Simulation summary

Calculations on ordered Ba$_{2}$Sb$_{0.5}$P$_{0.5}$ (Cmcm) with DFT-LDA (remark: doubtful: it includes the strain energy of another functional's geometry) yield a mixing enthalpy with respect to I4/mmm Ba$_{2}$Sb and I4/mmm Ba$_{2}$P of 29.11 meV atom⁻¹.
With r2SCAN+D3(BJ)-ATM, we obtain for Ta$_{4}$Mo$_{3}$Pt intermetallic (Pmmm) a N(E) within ~0.4 eV of E$_{F}$ of 0.577 states/eV per atom.
Calculations on CaYSn$_{2}$ intermetallic (P4/mmm) with r2SCAN+SOC yield a calculated energy band gap of 0.00 eV.
With DFT (PBEsol), we obtain for PbGeO$_{4}$ (P-42$_{1}$m) an isotropic shear modulus μ (Hill approximation) of 68.69 GPa, an E$_{VRH}$ of 181.2 GPa, an elastic stiffness constant C$_{11}$ of 184.7 GPa, an elastic stiffness constant C$_{12}$ of 136.1 GPa, an elastic stiffness constant C$_{13}$ of 139.7 GPa and an elastic stiffness constant C$_{33}$ of 375.5 GPa.
Calculations on WMnNiAl (F-43m) (+4.5% shear strain between [001] and [110]) with rev-vdW-DF2 yield a N(E) within ~0.2 eV of E$_{F}$ of 1.171 states/eV per atom, a mean carrier speed at the Fermi energy of 2.471 10⁵ m/s, an E(ε) − E(0) of 9.129 meV atom⁻¹ and a shear component of the stress tensor of 5.124 GPa.
With DFT (r2SCAN), we obtain for RhAg (P-3m1) a room-temperature resistivity of 11.4 uOhm cm.
With optB88-vdW, we obtain for NaAlO2 (I-42d) (on the lattice of NaGaO2) a calculated energy band gap of 3.82 eV.
Calculations on ordered Zr$_{0.5}$Ti$_{0.5}$Se$_{2}$Br$_{2}$ (C2) with HSE06+D3(BJ) yield a ΔH$_{f}$ of -1.25 eV/atom.
With DFT (PBEsol), we obtain for Pb$_{2}$C (lead carbide) (I-4m2) a lowest Γ-point phonon frequency excluding acoustic modes (imaginary reported as negative) of 31.94 cm^-1.
Calculations on Y$_{4}$SbP$_{2}$Se (P2/m) (same cell size and shape as Y$_{4}$AsP$_{2}$Se) with DFT (r2SCAN) yield a calculated energy band gap of 0.00 eV.
Calculations on La3BiO3 (C2/m) with SevenNet-l3i5+D3(BJ) (machine-learned potential) yield a lowest Γ-point phonon frequency excluding acoustic modes (imaginary reported as negative) of 39.07 cm^-1.
With r2SCAN+SOC, we obtain for ZrMoSeTe$_{3}$ (P3m1) a N(E) within ~0.2 eV of E$_{F}$ of 0.259 states/eV per atom.
Calculations on ordered La$_{2}$Pt$_{2}$Mg$_{0.5}$Cd$_{0.5}$ (C2/m) with hybrid DFT (HSE06) yield a calculated energy band gap of 0.00 eV.
With hybrid DFT (HSE06), we obtain for Zn3NCl2I (Pm) a calculated minimum direct energy gap of 2.523 eV.
With DFT-LDA, we obtain for beta-wolfram (+2.4% (110) biaxial strain, out-of-plane dimension fixed) a N(E) within ~0.2 eV of E$_{F}$ of 0.324 states/eV per atom, an E(ε) − E(0) of 40.48 meV atom⁻¹ and an average in-plane normal stress (+ tensile, − compressive) of 16.38 GPa.
With MACE-MPA-0 (machine-learned potential), we obtain for YZr2Ni (P4mm) a ΔH$_{f}$ of -0.17 eV/atom.
Calculations on ordered Cd$_{0.5}$Hg$_{0.5}$S (R3m) (at 3 gigapascals) with DFT (PBEsol) yield a volume of 23.9 A^3/atom.
With HSEsol+SOC, we obtain for Rh$_{3}$Ga intermetallic (Pm-3m) a lowest Γ-point phonon frequency excluding acoustic modes (imaginary reported as negative) of 154.1 cm^-1.
With PET-OMat-S (machine-learned potential), we obtain for La2Au (P-3m1) a lowest Γ-point phonon frequency excluding acoustic modes (imaginary reported as negative) of 59.13 cm^-1.
With hybrid DFT (HSE06), we obtain for indium sesquioxide (In$_{2}$O$_{3}$) (Pbcn) (-3% isotropic strain within the (010) plane) (remark: without LO-TO splitting) a top zone-centre optical mode of 661 cm^-1. When unstrained In2O3 (cubic bixbyite, Ia-3) is measured, the highest zone-centre phonon is 628 cm⁻¹ (powder, 300 K, Raman scattering).
With DFT (r2SCAN), we obtain for Ga$_{4}$NP$_{2}$As (R3m) a unit cell dimension a of 3.744 angstrom, a unit-cell edge length c of 36.70 angstrom, a calculated density of 4.805 g/cm^3 and an average distance from each atom to its closest neighbor of 2.218 angstrom.
With PBEsol+DMFT, we obtain for FeIr$_{3}$ intermetallic (R-3m) a calculated energy band gap of 0.00 eV.
With rev-vdW-DF2, we obtain for rhombohedral graphite (carbon) a volume of 8.8 A^3/atom. Experiment gives it a volume of 8.74 Å³/atom (diffraction).
With SOGGA, we obtain for InCu intermetallic (P6$_{3}$/mmc) (at 20 gigapascals) a calculated energy band gap of 0.00 eV.
With DFT (r2SCAN), we obtain for ordered Zr$_{3}$ZnAl$_{0.5}$In$_{1.5}$ (I4mm) a calculated energy band gap of 0.00 eV.
Calculations on ordered MgS$_{0.25}$Se$_{0.5}$Te$_{0.25}$ (R3m) with DFT (r2SCAN) yield a volume of 27.1 A^3/atom.
Calculations on Mo$_{2}$RuIr$_{5}$Al$_{4}$ intermetallic (I4/mmm) (uniaxial strain ∥ [100]: -0.8%) with hybrid DFT (HSE06) yield a N(E) within ~0.4 eV of E$_{F}$ of 0.206 states/eV per atom, an E(ε) − E(0) of 1.089 meV atom⁻¹ and an axial stress under uniaxial loading (tensile positive) of -3.225 GPa.
Calculations on Cd$_{3}$Zn$_{2}$Sn intermetallic (P4/mmm) with r2SCAN+rVV10 yield a volume of 19.9 A^3/atom.
Calculations on PbSiO$_{4}$ (P2/c) with DFT (PBEsol) yield a ΔH$_{f}$ of -1.77 eV/atom.
With DFT (r2SCAN), we obtain for TaRhPt intermetallic (Imm2) a room-temperature resistivity of 21.2 uOhm cm.
Calculations on SrLaSi$_{4}$ (strontium lanthanum silicide) (I-4m2) with PET-MAD-S 1.6 (machine-learned potential) yield an isotropic shear modulus μ (Hill approximation) of 38.92 GPa, an E$_{VRH}$ of 96.15 GPa, an elastic stiffness constant C$_{11}$ of 91.82 GPa, an elastic stiffness constant C$_{12}$ of 34.73 GPa, an elastic stiffness constant C$_{13}$ of 39.94 GPa and an elastic stiffness constant C$_{33}$ of 145.2 GPa.
Calculations on CaAg$_{2}$In intermetallic (Fm-3m) with DFT (r2SCAN) yield a volume of 21.5 A^3/atom.